Pb2SnC12F6 (P1, triclinic) by r²SCAN+rVV10 → bulk modulus 88 GPa
MgTi2TaN5 (Cm) by DFT (r2SCAN) → calculated band gap 0.83 eV
YCo4B (P6/mmm, hexagonal) by DFT (r2SCAN) → volume 12.3 Å³/atom; vs experimental value: volume 12.54 Å³/atom (diffraction)
NaCl (P63/mmc, hexagonal) by DFT (PBE) → density 1.73 g/cm³, energy above competing phases 31 meV/atom, cohesive energy 3.07 eV/atom; vs experimental value: NaCl (Fm-3m): cohesive energy 3.3 eV per atom; NaCl (cubic, Fm-3m): density 2.163 g/cm³ (single crystal, 298 K)